HISS+SOC gives a (100)-oriented surface of Ta₂RuPt [#139] (t_film = 8.1 Å) a near-Fermi-level density of states (DOS, window half-width ≈ 0.2 eV) of 0.692 states/eV per atom.
MACE-MPA-0 (machine-learned potential) predicts that a substitutional K impurity at the Sr site in strontium scandate (SrSc₂O₄) [#63] (1 out of 6) has a ΔE_sub of 3.18 eV.
r2SCAN meta-GGA gives a neutral interstitial Li atom in ordered Hf₀.₂₅Zr₀.₇₅O₂ [#121] (simulation box of 24 atoms) a max. displacement of host atoms of 0.293 Å.
PET-OMat-S (machine-learned potential) predicts that a neutral Ru antisite on the Al site in RuCoAl [#216] (24-site supercell, all Δμ = 0 relative to the elemental phases) has an E_form of 1.61 eV.
r2SCAN meta-GGA predicts that a neutral interstitial Li atom in ordered BeHg₀.₅Zn₀.₅S₂ [#8] (simulation box of 32 atoms) has a cell spin magnetic moment of 1 μ_B and a maximum local spin moment of 0.188 μ_B.
WC gives CaMgZn2Se4 [Amm2] (remark: doubtful) a hole effective mass mh* harmonically averaged over directions of 1.686 m_e.
r2SCAN meta-GGA gives YScSb [P4/nmm] a lattice parameter along the a axis of 4.342 Å, a c-axis length of 8.158 Å, a volumetric mass density of 5.520 g/cm^3, an average nearest-neighbour interatomic distance of 3.089 Å and a shortest interatomic contact of 3.060 Å.
r2SCAN meta-GGA gives Pb₃P₂Se₆ [#147] a second-order elastic constant C33 of 57.92 GPa, a second-order elastic constant C44 of 17.83 GPa, a Hill-averaged Poisson ratio of 0.351, a longitudinal acoustic velocity (polycrystalline average) of 2.976 km/s, a shear sound speed (polycrystalline) of 1.426 km/s and an elastic Debye temperature θD of 155.6 K.
DFT (PBEsol) gives Hg substituting for Au (site 2 of 3) in Au3Cu [C2/m] (1 in 24) a near-Fermi-level density of states (DOS, window half-width ≈ 0.4 eV) of 0.312 states/eV per atom.
DFT (PBEsol) predicts that MnCo₃Ni₄Al₈ [#139] has a magnetic moment of 0.03 Bohr magnetons per atom.
r2SCAN meta-GGA gives a substitutional Re impurity at the W site in UWC₂ [#62] (with 25% rhenium) a lattice parameter along the a axis of 5.621 Å, a lattice constant b of 3.200 Å, a c-axis length of 11.03 Å, a doped-site bond distance d_avg, averaged over the 5 nearest neighbours of 2.147 Å and a lattice volume change on a per-atom basis of -0.758 %.
r2SCAN meta-GGA gives Sc2InN3 [C2/c] a lattice parameter along the a axis of 5.568 Å, a lattice constant b of 9.658 Å, a c-axis length of 5.592 Å, a volumetric mass density of 5.785 g/cm^3, an average nearest-neighbour interatomic distance of 2.235 Å and a β (conventional cell) of 109.6 °.
DFT (PBEsol) predicts that Ge₂TiSiO₈ [#47] has a formation energy from the elements of -2.30 eV atom⁻¹.
PBE0 gives a substitutional Zn impurity at the In site (6-fold site) in orthorhombic barium indate (1 out of 8) (remark: doubtful) a cell spin magnetic moment of 0.500 μ_B and a maximum local spin moment of 0.116 μ_B.
TASK predicts that a (101̄0)-oriented surface of Ga₃As₂Sb [#157] (t_film = 12.3 Å) has an E_vac − E_CBM of 3.35 eV.
r2SCAN meta-GGA predicts that a (112̄0)-oriented surface of ordered Mg₀.₂₅Cd₀.₇₅S₀.₂₅Te₀.₇₅ [#156] (t_film = 8.9 Å) has an E_vac − E_CBM of 3.49 eV.
PET-OMat-S (machine-learned potential) gives Si2GeC2 [Cm] a mean atomic volume of 12.5 Å³ per atom.
r2SCAN meta-GGA predicts that a substitutional Au impurity at the Pd site (next to 3 Pb and 6 Yb) in YbPdPb [#189] (with 11.1% gold) has a lattice parameter along the a axis of 7.868 Å, a c-axis length of 3.842 Å, a doped-site bond distance d_avg, averaged over the 9 nearest neighbours of 3.057 Å and a lattice volume change on a per-atom basis of 0.916 %.
r2SCAN meta-GGA gives GaAl2N3 [Cc] a median optical transition energy E_med of 8.890 eV.
optPBE-vdW predicts that SiSbTe₃ [#148] (remark: without LO-TO splitting) has a highest optical phonon frequency at Γ of 472 cm-1.
HISS+SOC predicts that a two-dimensional (2D) nanosheet of 4Hb-tantalum disulfide [#194] (thickness 1 layer) has a computed VBM–CBM gap of 0.00 eV.
HSE06 hybrid DFT predicts that a substitutional Sb impurity at the Ni site (6-fold site) in Ni₂Mo₃O₈ [#186] (1 out of 4) (remark: doubtful: the cells may differ in a second way, such as a distortion that only some of them made, so their differences needn't come from the stated change) has a computed max. energy gap near EF of 0.860 eV, a computed highest occupied to lowest unoccupied eigenvalue gap of 0.860 eV and a maximum local spin moment of 1.717 μ_B. Experimentally, undoped Ni2Mo3O8 (polar hexagonal A2Mo3O8 (kamiokite type), P63mc) has a band gap of 1.7 eV (single crystal, optical transmittance).
HISS predicts that a neutral Ti monovacancy (site 1 of 3) in Ti₃GeO₈ [#3] (simulation box of 24 atoms) has a computed max. energy gap near EF of 2.074 eV, a computed highest occupied to lowest unoccupied eigenvalue gap of 2.074 eV, a cell spin magnetic moment of 4 μ_B and a maximum local spin moment of 0.826 μ_B.
r2SCAN meta-GGA gives a neutral P monovacancy (site 2 of 3) in Ga₃Al₃P₅As [#3] (simulation box of 24 atoms) an average outward breathing displacement of the defect's nearest neighbours of -0.151 Å and a max. displacement of host atoms of 0.270 Å.
r2SCAN+SOC predicts that a (001)-oriented surface of Zr₅Te₄ [#87] (t_film = 7.6 Å) has a near-Fermi-level density of states (DOS, window half-width ≈ 0.2 eV) of 0.898 states/eV per atom.
r2SCAN meta-GGA predicts that a substitutional Ta impurity at the Ti site in ordered MgZr₀.₅Ti₀.₅O₃ [#99] (1 out of 4) has a lattice parameter along the a axis of 3.837 Å, a c-axis length of 10.42 Å, an avg. dopant–NN distance of 1.781 Å and a lattice volume change on a per-atom basis of 1.400 %.
HSE06 hybrid DFT predicts that the (110) surface of Rb2Cd2SSe2 [C2/m] (12.2 Å film) has a computed direct gap Eg,dir of 2.525 eV.
DD-r2SCANH gives In substituting for Zn in ZnTiSiO5 [Cc] (1 in 4) a computed highest occupied to lowest unoccupied eigenvalue gap of 3.028 eV, a cell spin magnetic moment of 1 μ_B and a maximum local spin moment of 0.761 μ_B.
DFT (PBEsol) gives a (100)-oriented surface of copper niobate (CuNb₂O₆) [#2] (t_film = 3.6 Å) (remark: not the ground state) an ionisation energy of 5.80 eV.
HISS gives ordered W₃Se₁.₅S₀.₅ [#38] (remark: doubtful: it includes the strain energy of another functional's geometry) a formation energy referenced to the I4/mmm phases of W₃S₂ and W₃Se₂ of 66.34 meV atom⁻¹.
HSE06 hybrid DFT gives Sb2SeTe2 [Pnma] (remark: doubtful) a computed max. energy gap near EF of 0.762 eV and a computed highest occupied to lowest unoccupied eigenvalue gap of 0.762 eV. Experiment gives Sb2SeTe2 (R-3m) a band gap of 0.34 eV (296 K, optical transmission).
GAM gives a film with its surfaces parallel to the (100) planes of Zr₂Ge (thickness: approx. 8 Å) a near-Fermi-level density of states (DOS, window half-width ≈ 0.2 eV) of 1.212 states/eV per atom.